DFT results

When AlPd₂Cu intermetallic (space group P4/mmm, No. 123) is calculated with DFT-r2SCAN, the elastic-constant Debye temperature TD is 394.8 K. We ran DFT-PBEsol on Ta3ZnN (space group Cmcm) and found that its elastic-constant Debye temperature TD is 364.4 K. We ran DFT-PBEsol on Nb₃C₄ (niobium carbide) (space group Immm, No. 71) (same cell size and shape as Nb₃B₄) and found that its elastic-constant Debye temperature TD is 603.8 K. We ran DFT-PBEsol on SrInAlF6 (space group P312) and found that its elastic-constant Debye temperature TD is 165.4 K. When Ni₂CuSn intermetallic (space group P4/mmm, No. 123) is calculated with DFT-HSE06, the elastic-constant Debye temperature TD is 363.7 K. When TiNbPd₄ intermetallic (space group C2/m, No. 12) (same cell size and shape as TiVPd₄) is calculated with DFT-r2SCAN, the elastic-constant Debye temperature TD is 344.8 K. We ran DFT-r2SCAN on Nb₃W₂ intermetallic (space group C2/m, No. 12) (same cell size and shape as V₃W₂) and found that its elastic-constant Debye temperature TD is 417.2 K. When HfIrNi intermetallic (space group Cmcm, No. 63) is calculated with DFT-r2SCAN, the elastic-constant Debye temperature TD is 289.2 K. We ran DFT-PBEsol on MgCoIrSn (space group F-43m) (on the lattice of MgRuIrSn) and found that its elastic-constant Debye temperature TD is 267.1 K. When Sr₅PbSe₆ (strontium lead selenide) (space group P-31m, No. 162) is calculated with DFT-PBEsol, the elastic-constant Debye temperature TD is 237.6 K. When VWB₄ (vanadium tungsten boride) (space group Pmma, No. 51) is calculated with DFT-r2SCAN, the elastic-constant Debye temperature TD is 739.5 K. When Pt₂SiSn (space group Fdd2, No. 43) is calculated with DFT-PBEsol, the elastic-constant Debye temperature TD is 220.6 K. We ran DFT-PBEsol on Mn₃Pb intermetallic (space group Pm-3m, No. 221) (remark: not the ground state) and found that its elastic-constant Debye temperature TD is 279.4 K. When TiMo₅ intermetallic (space group Cmmm, No. 65) is calculated with DFT-r2SCAN, the elastic-constant Debye temperature TD is 453.6 K. We ran DFT-r2SCAN on Al6Si5 (space group R-3c) (on the lattice of Al6Ge5) and found that its elastic-constant Debye temperature TD is 565.3 K. We ran DFT-PBEsol on Pd₄InSn₂Sb (palladium indium tin antimonide) (space group Pmm2, No. 25) (same cell size and shape as Ni₄InSn₂Sb) and found that its elastic-constant Debye temperature TD is 257.1 K. We ran DFT-r2SCAN on Cu₂MnTiS₄ (copper manganese titanium sulfide) (space group Fmm2, No. 42) (same cell size and shape as Cu₂MnZrS₄) and found that its elastic-constant Debye temperature TD is 305.8 K. We ran DFT-PBEsol on La₃S₄ (lanthanum sulfide) (space group Cmmm, No. 65) and found that its elastic-constant Debye temperature TD is 278.4 K. As measured, La3S4 (I-43d) has a Debye temperature of 227 K (calorimetric, low-temperature heat capacity). When CaNiN (calcium nickel nitride) (space group P4/mmm, No. 123) is calculated with DFT-r2SCAN, the elastic-constant Debye temperature TD is 505.1 K. We ran DFT-PBEsol on ZrRuCoGe (zirconium ruthenium cobalt germanide) (space group F-43m, No. 216) and found that its elastic-constant Debye temperature TD is 336.1 K. We ran DFT-PBEsol on Hf3V4N7 (space group C2/m) and found that its elastic-constant Debye temperature TD is 599.4 K. When L10 IrV is calculated with DFT-PBEsol, the elastic-constant Debye temperature TD is 421.5 K. When BaSn₃O₄ (barium tin oxide) (space group P-62c, No. 190) is calculated with DFT-PBEsol, the elastic-constant Debye temperature TD is 236.4 K. We ran DFT-r2SCAN on SrVO₃ (strontium vanadium oxide) (space group P2₁/m, No. 11) and found that its elastic-constant Debye temperature TD is 429.1 K.